Crystal, Symmetry, Case, Theory, Result, experiment
KNa2TlBr3Cl, Pm, -, PET-OMat-S+D3(BJ) (machine-learned potential), bulk elastic modulus 20 GPa, -
WNi₄, "I4/m, #87", -2.4% uniaxial strain parallel to [110], HSE06, "density of states within about 0.2 eV of the Fermi energy 0.532 states/eV per atom; strain energy Es 4.960 meV atom⁻¹; σ (uniaxial, tension positive) -5.731 GPa", -
V₄NiPd, "Cmmm, #65", biaxially strained by +1.5% in the (001) plane, r²SCAN+rVV10, average volume per atom 12.9 Å³/atom, -
BaInP, "P3m1, #156", -, r2SCAN, average volume per atom 31.5 Å³/atom, -
WMo7, I4/mmm, -, PET-OMat-S (machine-learned potential), elastic stiffness c44 99.65 GPa; Poisson's ratio νH in the Hill approximation 0.302; polycrystalline longitudinal elastic wave velocity vl 6.027 km s⁻¹; shear sound speed (polycrystalline) 3.210 km s⁻¹; Debye temperature derived from elastic moduli 425.2 K, -
W₂ZnSi₃, "P4mm, #99", -, SCAN, formation enthalpy 0.01 eV atom⁻¹, -
HfAlC2, P4/mmm, +1.2% uniaxial strain along [001], r2SCAN, average volume per atom 11.5 Å³/atom, -
BaNi₃Ga₂, "P6/mmm, #191", -, HSE06, calculated bandgap 0.00 eV, -
Ge₂N₂O, "Cmc2₁, #36", -, BEEF-vdW, average volume per atom 14.2 Å³/atom, volume 13.68 Å³/atom (diffraction)
Nb₂PbC, "P6₃/mmc, #194", -, vdW-DF2, density of states within about 0.2 eV of the Fermi energy 0.469 states/eV per atom, -
W₃Ru₅, "P-6m2, #187", -, PBEsol, lowest zone-center optical phonon frequency (negative if imaginary) 52.33 cm^-1; phonon resistivity ρph perpendicular to c at T = 300 K 17.43 μΩ-cm; phonon-limited resistivity along the c axis at 300 K 33.35 μΩ-cm; total EPC strength λ 0.708; electron mean free path λ (300 K) 3.972 nm, -
NaKTe, "F-43m, #216", -, PET-MAD-S 1.6 (machine-learned potential), shear modulus (VRH average) 6.49 GPa; modulus of elasticity (Hill average) 17.22 GPa; elastic stiffness c11 28.37 GPa; elastic stiffness c12 10.61 GPa; elastic stiffness c44 5.26 GPa; Poisson's ratio νH in the Hill approximation 0.326, -